First-principles data

When RbLaW2O8 in C2/m is calculated with HSE06, the mean atomic volume is 15 Å³ per atom. Experiment gives it a volume of 14.68 Å³/atom (diffraction).
We ran r2SCAN+rVV10 on the Pt5B2 (110) surface in C2/c and found that its E_surf is 2.0 J/m².
When BaNb2O3(PO4)2 in R-3m is calculated with r2SCAN, the magnetization M is 0.0 μB per atom.
When He(i) in Sc3MnC4 in Immm is calculated with r2SCAN (remark: in a cell of 32 atoms), the binding energy of a single interstitial He atom is -2.09 eV and the change in cell volume induced by one extra helium atom is 3.9 Å^3.